Computed values

With PBE0, we obtain for monoclinic HfO2 (P21/c) a calculated Eg of 6.48 eV. In the lab, HfO2 (P21/c) shows a band gap of 5.54 eV (monoclinic, single crystal, optical measurement quoted from earlier work).